| formula | space group | case | expt. | functional | remark | calculated VBM–CBM gap [eV] |
|---|---|---|---|---|---|---|
| SiSSe | No. 46 | - | - | r²SCAN+D3(BJ) | - | 2.58 |
| Sn₂Os₃Nb₂ | No. 160 | - | - | PBEsol | - | 0.00 |
| monoclinic WO3 | P21/c | +3% uniaxial strain along [010] | WO3 (P21/c): band gap 2.8 eV (n-type) | HSE06 | doubtful: the cells may differ in a second way, such as a distortion that only some of them made, so their differences needn't come from the stated change | 2.81 |
| Pt₃Mo | No. 221 | in the unit cell of CrPt₃ | - | PBEsol+DMFT | - | 0.00 |
| Tl₃TeCl | No. 12 | - | - | r²SCAN+SOC | - | 0.52 |
| cubic BAs | No. 216 | +2% (110) biaxial strain, out-of-plane dimension fixed | unstrained BAs (zincblende, F-43m): band gap 1.82 eV | DD-r²SCANH | - | 1.76 |
| c-BP | - | -1.6% uniaxial deformation along [001] | unstrained BP (F-43m): band gap 2.2 eV (powder, optical spectroscopy) | HSE06 | - | 1.63 |
| Zn₂Si₂PAs₃ | No. 5 | (001) in-plane biaxial strain of +1% | - | LDA | - | 0.94 |
| Sn₅Al₆ | No. 167 | - | - | HSE06 | - | 0.53 |
| AlCo₂Ge₂ | No. 164 | (0001) in-plane biaxial strain of -2% | - | LDA | - | 0.00 |
| Cd3ZnS2Te2 | Pmm2 | - | - | evGW0@r²SCAN | - | 1.58 |
| AgPbO₂ | No. 123 | - | - | LDA | - | 0.00 |